DFT results

Ni5AgCu4Al2 (space group Cm)
functional: MACE-MPA-0 (machine-learned potential)
remark: without LO-TO splitting
highest zone-center phonon: 294 cm⁻¹

Zn2NiO3 (space group P-3m1)
functional: TASK
magnetic moment: 0.33 μB per atom

CsRb3Pd2H8 (space group P-4), at 2 GPa
functional: LDA
volume: 17.9 Å³ per atom

Ca4SbSe2Cl (space group I4/mmm)
functional: r2SCAN
elastic constant C33: 82.14 GPa
elastic constant C44: 23.26 GPa
Poisson's ratio (Hill average): 0.225
longitudinal speed of sound in a polycrystal: 4.790 km/s
transverse speed of sound in a polycrystal: 2.854 km/s
elastic Debye temperature: 310.5 K

Ca3Cd2As4 (space group C2/m)
functional: PET-OMat-S (machine-learned potential)
volume: 24.7 Å³ per atom

C51H33Cl3O4S4 (space group P1), at 2 GPa
functional: rVV10
lattice constant a: 8.550 Å
lattice constant b: 9.071 Å
lattice constant c: 12.87 Å
density: 1.697 g/cm³
mean distance to the nearest neighbour: 1.210 Å
shortest distance from S to its first shell of neighbours: 1.463 Å
measured: C51H33Cl3O4S4 (P1): a = 8.976, b = 9.301, c = 13.594 Å (single crystal, 150 K, single-crystal X-ray diffraction, on the paper's own axes)

In5Ga3Te4Se4 (space group P3m1), -0.5% biaxial strain in the (0001) plane
functional: LDA
remark: doubtful: the gap is so narrow that the bands may be crossed or inverted
calculated smallest direct gap: 0.121 eV

K2NaGeOF5 (space group I4mm), +2.25% biaxial strain in the (110) plane
functional: HSE06
lattice constant a: 5.856 Å
lattice constant c: 8.622 Å
density: 3.200 g/cm³
mean distance to the nearest neighbour: 2.088 Å
shortest distance from K to its first shell of neighbours: 2.924 Å
longest distance from K to its first shell of neighbours: 3.067 Å

O (space group P42/mnm), at 8 GPa
functional: LDA+SOC
calculated band gap: 0.00 eV

thortveitite-type Zn2V2O7
functional: HSE06+BSE
binding energy of the lowest direct exciton: 0.764 eV
energy of the lowest bright exciton: 2.905 eV
refractive index at 589 nm with excitons: 2.424

Ca2Ir4LiSi3 (space group P-4m2)
functional: SevenNet-l3i5 (machine-learned potential)
elastic constant C44: 41.73 GPa
Poisson's ratio (Hill average): 0.368
longitudinal speed of sound in a polycrystal: 4.785 km/s
transverse speed of sound in a polycrystal: 2.189 km/s
elastic Debye temperature: 285.7 K

Ta4Ir5P5 (space group I-4), at 4 GPa
functional: HSE06
calculated band gap: 1.66 eV

NbFe2 (space group Fd-3m), on the lattice of LuFe2
functional: PBEsol
density of states within about 0.2 eV of the Fermi level: 1.514 states/eV per atom
spin polarisation near the Fermi level: -11.28 %
largest spin moment on one atom: 1.738 μB

BaAlGe (space group P-6m2)
functional: PBEsol
lowest optical phonon at the zone centre (negative if imaginary): 48.73 cm⁻¹

Ca2CoCuN2 (space group Pmmm)
functional: PBEsol
formation energy: -0.66 eV per atom

naldrettite (Pd2Sb)
functional: r2SCAN+SOC
density of states within about 0.4 eV of the Fermi level: 0.288 states/eV per atom